With revPBE0, we obtain for P (space group Amm2) (-1% equibiaxial strain in (001)) a calculated band gap Eg of 2.22 eV. Measurements on unstrained P (orthorhombic black phosphorus (A17), Cmce) find a band gap of 0.35 eV.
With N12-SX, we obtain for TiMo3S4Te4 (space group P3m1) a calculated band gap Eg of 0.00 eV.
With DFT-PBEsol, we obtain for LiAgPtSn (space group F-43m) (on the lattice of LiMgPtSn) a calculated band gap Eg of 0.00 eV.
With r²SCAN+D3(BJ), we obtain for Sc2In2Se5S (space group Cm) a calculated band gap Eg of 1.13 eV.
Calculations on RbTaF6 (space group Fm-3m) (+3% uniaxial strain along [111], other dimensions held) with evGW0@r²SCAN yield a calculated band gap Eg of 11.94 eV.
Calculations on Sr2CuAg3Te4 (space group C222) with hybrid DFT (HSE06) yield a calculated band gap Eg of 1.29 eV.
Calculations on δ′-NbN with HSE12 yield a calculated band gap Eg of 0.00 eV. When NbN (phase not stated) is measured, the band gap is 0 eV (a metal, no gap).
Calculations on Pb2Mg2S3Se (space group R-3m) (at the lattice parameters of Pb2Cd2S3Se) with mBEEF yield a calculated band gap Eg of 1.09 eV.